Calculated properties

According to PBEsol+DMFT, CoB (#187) (with the lattice vectors of RuB) has a largest persistent d-electron local moment in the paramagnet of 0.329 μ_B, a maximum instantaneous local moment of a d shell of 1.487 μ_B and a quasiparticle mass renormalisation of 1.601. At the HLE17 level, Mg2Ga2S3Te2 (P-3m1) shows a hole effective mass (harmonic mean over directions) of 0.348 m_e. At the vdW-DF3-opt2 level, ZnAuNi2 (#65) shows a lowest ω_opt(Γ) (< 0 if imaginary) of 57.17 cm-1. According to GGA-PBEsol, ordered Ga0.875Al0.125As0.875Sb0.125 (#160) has an elastic stiffness c44 of 35.50 GPa, an isotropic Poisson ratio (VRH) of 0.253, a calculated Vickers hardness (empirical relation) of 5.930 GPa, a polycrystalline longitudinal sound velocity of 4.799 km s⁻¹, a shear sound speed (polycrystalline) of 2.761 km s⁻¹ and an elastic-constant Debye temperature TD of 319.2 K. At the GGA-PBEsol level, ordered In0.25Ga0.25Al0.5N (#166) shows a lowest ω_opt(Γ) (< 0 if imaginary) of 104.8 cm-1, a lattice thermal conductivity (κxx + κyy + κzz)/3 at 300 K of 9.759 W/(m·K), a lattice thermal conductivity κ⊥ (normal to c) at 300 K of 11.02 W/(m·K), a phonon thermal conductivity along the c-axis at 300 K of 7.247 W/(m·K) and an average κL at 300 K (isotopically pure) of 9.788 W/(m·K). At the HSE06 hybrid DFT level, SnAlMg6 (#123) shows a volume per atom of 22 Å^3/atom. At the TASK level, ZnCu2Br4 (#111) shows a calculated band-gap energy of 2.3 eV. According to HSE06 hybrid DFT, In2Pd3Ge (#191) has a N(E) within ~0.2 eV of EF of 0.406 states/eV per atom. At the r2SCAN meta-GGA level, Al5Cu3 (#187) shows a phonon-limited basal-plane resistivity at 300 K of 7.386 micro-ohm cm, a ρc (phonon-limited, 300 K) of 10.77 micro-ohm cm, an electron-phonon coupling parameter of 0.291 and a 300 K electron mean free path of 16.80 nm. At the r2SCAN+SOC level, orthorhombic PtGe (+1.5% equibiaxial strain in (100)) shows a N(E) within ~0.2 eV of EF of 0.277 states/eV per atom, an energy difference ΔE with respect to the unstrained lattice of 4.818 meV per atom and an average of the two in-plane principal stresses (tension taken as positive) of 2.969 GPa. At the GGA-PBEsol level, ordered CaSe0.8Te0.2 (#87) (-2% equibiaxial strain in (001)) shows a static εr of 12. At the HSE06 hybrid DFT level, ScY3Mg2 (#123) (remark: without LO-TO splitting) shows a highest optical phonon frequency at Γ of 219 cm-1. According to HSE06 hybrid DFT, Ruddlesden–Popper Ta2SrK2O7 has a calculated band-gap energy of 3.5 eV. Experimentally, it has a band gap of 3.8 eV (powder, diffuse reflectance). At the PBEsol+D3 level, SnAl4O8 (#12) shows a volume per atom of 11 Å^3/atom. At the r2SCAN meta-GGA level, Mo3Ta (#71) shows a lattice constant a of 4.499 angstrom, a length of lattice vector b of 4.504 angstrom, a cell length c of 6.363 angstrom, a ρ_calc of 12.08 g cm⁻³, an average nearest-neighbour interatomic distance of 2.755 angstrom and an average distance from Ta to its 8 nearest neighbors of 2.756 angstrom. At the MACE-MPA-0 (machine-learned potential) level, ordered InI0.5Cl0.5 (#12) (remark: doubtful: it relaxed to a cell whose proportions differ from the given one's by over 8%) shows an elastic-constant Debye temperature TD of 90.35 K. According to GGA-PBEsol, Hg3Mg3S4Te2 (#156) has a volume per atom of 27 Å^3/atom. According to r2SCAN+rVV10, GaSiIO6 (P312) has a hole effective mass (harmonic mean over directions) of 0.868 m_e. At the r2SCAN+rVV10 level, MgCd2Zn2O5 (R3m) (+2% biaxial strain in the (10-10) plane) shows an energy difference ΔE with respect to the unstrained lattice of 5.405 meV per atom and an average of the two in-plane principal stresses (tension taken as positive) of 3.280 GPa. At the PET-OMAD-S+D3(BJ) (machine-learned potential) level, SnCdCu2Se3Te (#8) (-1% equibiaxial strain in (010)) (remark: without LO-TO splitting) shows a highest optical phonon frequency at Γ of 232 cm-1. At the rVV10 level, Te2P2S (#166) shows a volume per atom of 24 Å^3/atom. At the r2SCAN meta-GGA level, NbAs (#109) (applied [100]–[001] shear of +5.4%) shows a lowest ω_opt(Γ) (< 0 if imaginary) of 147.4 cm-1. At the PET-MAD-S 1.6 (machine-learned potential) level, AlZn3Li2 (#166) shows an elastic stiffness c44 of 34.07 GPa, an isotropic Poisson ratio (VRH) of 0.236, a polycrystalline longitudinal sound velocity of 5.048 km s⁻¹, a shear sound speed (polycrystalline) of 2.966 km s⁻¹ and an elastic-constant Debye temperature TD of 390.3 K. At the PET-OMat-S (machine-learned potential) level, IrY2Si (#38) (-1% uniaxial deformation along [001]) (remark: without LO-TO splitting) shows a highest optical phonon frequency at Γ of 313 cm-1. At the LDA+U level, LiAg3ZrSe4 (P-43m) shows an elastic stiffness c44 of 12.79 GPa, an isotropic Poisson ratio (VRH) of 0.322, a polycrystalline longitudinal sound velocity of 3.329 km s⁻¹, a shear sound speed (polycrystalline) of 1.705 km s⁻¹ and an elastic-constant Debye temperature TD of 196.9 K. At the MS0 level, ordered Sn0.5Ge0.5 (#187) (+1.5% axial strain along [0001] at fixed cross-section) shows a N(E) within ~0.2 eV of EF of 0.032 states/eV per atom. At the GGA-PBEsol level, TaZrO4F (#17) shows a bulk modulus K of 165 GPa. At the GGA-PBEsol level, MgCa7SeSTe6 (#6) shows a heat of formation of -1.5 eV per atom. According to GGA-PBEsol, RhRuBa2Ge2 (#115) has an elastic stiffness c33 of 15.16 GPa, an elastic stiffness c44 of 12.59 GPa, a ħω_p (directional average) of 2.757 eV, an in-plane Drude plasma frequency of 2.840 eV, a c-axis unscreened plasma energy of 2.584 eV and a product of resistivity and electron mean free path, averaged over directions of 23.10 10⁻¹⁶ Ω m². At the optB88-vdW level, L12 NiPt3 shows a N(E) within ~0.2 eV of EF of 1.683 states/eV per atom, a mean magnitude of the group velocity on the Fermi surface of 2.787 10⁵ m/s and a maximum local spin moment of 0.722 μ_B. At the GGA-PBEsol level, ordered Sc0.5In0.25Ga0.25N (#156) shows a volume per atom of 14 Å^3/atom. At the HSE06 hybrid DFT level, PbCsCO3F (#187) (+1% equibiaxial strain in (0001)) shows a lowest ω_opt(Γ) (< 0 if imaginary) of -100.5 cm-1.